First-principles data

[DFT (PBEsol)] wurtzite ZnTe, -1.2% biaxial strain in the (10-10) plane: volume per atom = 27 A^3/atom [measured: unstrained ZnTe (P63mc): volume 27.59 Å³/atom (diffraction)]